Computed values

* beta-Ga2O3 [C2/m]: r2SCAN minimum directional electron effective mass 0.26 m_e, electron effective mass in the heaviest direction 0.27 m_e, electron density-of-states effective mass 0.26 m_e, interband spacing to the next-higher band at the electron band edge 3.38 eV, minimum CB to CB+1 separation ΔE_min around the CBM 3.26 eV, minimum eigenvalue of the hole effective-mass tensor 2.41 m_e [experiment: electron mass = 0.28 m_e (beta, monoclinic)]
* trigonal ordered Ga0.5Al0.5N [P3m1]: r2SCAN minimum directional electron effective mass 0.25 m_e, electron effective mass in the heaviest direction 0.25 m_e, electron density-of-states effective mass 0.25 m_e, interband spacing to the next-higher band at the electron band edge 2.86 eV, minimum CB to CB+1 separation ΔE_min around the CBM 2.77 eV, minimum eigenvalue of the hole effective-mass tensor 1.28 m_e